DFT results

vdW-DF3-opt2 run on cadmium phosphorus triselenide (space group #148) finished: volume = 24.4 Å³/atom
HSE06+D3 run on IInTe (space group #29) finished: volume = 37.5 Å³/atom; vs measured: IInTe (P21/c): volume 38.96 Å³/atom (diffraction)